First-principles data

Formula  Symmetry  Case  Theory  Remark  Result  expt.
CuSeS  Pmn2₁, #31  -  PET-OMAD-S (machine-learned potential)  -  ΔHf -0.14 eV/atom  -
B3 aluminum phosphide  -  -  SevenNet-0 (machine-learned potential)  -  bulk elastic modulus 86 GPa  bulk modulus 95 GPa
NbReGe4  C2/m  (100) surface, 16.5 Å film  DFT (PBEsol)  -  work function Φ 4.87 eV  -
ordered Cd₀.₇₅Zn₀.₂₅S₀.₅Se₀.₅ (010)  Cm, #8  slab thickness = 4.1 Å  DFT (PBEsol)  -  calculated minimum direct band gap 2.371 eV  -
HfTiSi2  Pmc21  -  WC  -  density of states within about 0.2 eV of the Fermi energy 0.280 states/eV per atom  -
cubic potassium cadmium fluoride  Pm-3m, #221  -  DFT (PBEsol)  -  cell volume per atom 16.8 A^3/atom  KCdF3 (Pnma): volume 16.13 Å³/atom (diffraction)
HgAg₅  P3m1, #156  -  PBE+D3  -  density of states within about 0.4 eV of the Fermi energy 0.268 states/eV per atom  -
Ti2CN  R-3m  neutral Ti vacancy, 28-atom cell  DFT-LDA  -  density of states within about 0.4 eV of the Fermi energy 0.216 states/eV per atom  -
Pt4GeSi3  Pm  As substituting for Si (site 2 of 3), 1 in 12  DFT (PBE)  -  density of states within about 0.4 eV of the Fermi energy 0.282 states/eV per atom  -
SnHfCdZnO₆  R3, #146  -  DFT (PBEsol)  -  ΔHf -2.08 eV/atom  -
berndtite (tin disulfide)  P-3m1, #164  free-standing 2D crystal, N = 4 layers  HSE06@PBE  -  electron affinity (EA) 5.00 eV  SnS2 (P-3m1): electron affinity 4.16 eV (single crystal, 300 K, slight surface contamination, possible band bending, XPS and IPES)
CrWSi₄ (100)  Cmmm, #65  slab thickness = 6.7 Å  DFT (PBE)  doubtful  surface energy per unit area 2.09 J/m²  -